[DFT (r2SCAN)] LuHfTaO6 [#44]: density = 10.73 g/cm³, energy above competing phases = 162 meV/atom, cohesive energy = 7.42 eV/atom
[DFT (r2SCAN)] K3AuGe4 [Pmmn]: calculated least direct gap = 1.08 eV
[DFT (r2SCAN)] MgMnGe [#216]: density = 4.25 g/cm³, energy above competing phases = 105 meV/atom, cohesive energy = 3.14 eV/atom
[DFT (r2SCAN)] YCrB4 [Pbam]: largest atomic moment = 1.66 μB, magnetisation = 0.00 T, size of the spin polarisation at Fermi level = 0.0 %, lead of parallel spins over the best other order = -224 meV per magnetic atom
[r2SCAN+U] Be2CoCrO4 [R-3m]: largest atomic moment = 2.37 μB, magnetisation = 0.00 T, lead of parallel spins over the best other order = -45 meV per magnetic atom
[r2SCAN+rVV10] C2SbH6Cl [#11]: volume = 13.0 Å³ per atom
[DFT (r2SCAN)] Cs3Cl3F4 [#140]: density = 3.61 g/cm³, cohesive energy = 2.83 eV/atom
[r2SCAN+rVV10] Mo2S3 [#11]: density = 5.81 g/cm³, energy above competing phases = 51 meV/atom, cohesive energy = 5.09 eV/atom, states at Fermi level = 0.34 per eV per atom [observed: density = 5.91 g/cm³ (monoclinic)]
[r2SCAN+rVV10] Zn(OH)2·2H2O [#5]: volume = 8.0 Å³ per atom
[DFT (r2SCAN)] Tl3(CO3)F [#176]: volume = 18.4 Å³ per atom [observed: Tl3(CO3)F (P21/m): volume = 18.27 Å³/atom (diffraction)]
[DFT (r2SCAN)] Li5DyS4 [#166]: density = 2.99 g/cm³, energy above competing phases = 45 meV/atom
[DFT (r2SCAN)] Hg2SnF6 [#2]: density = 7.05 g/cm³, energy above competing phases = -30 meV/atom, cohesive energy = 3.18 eV/atom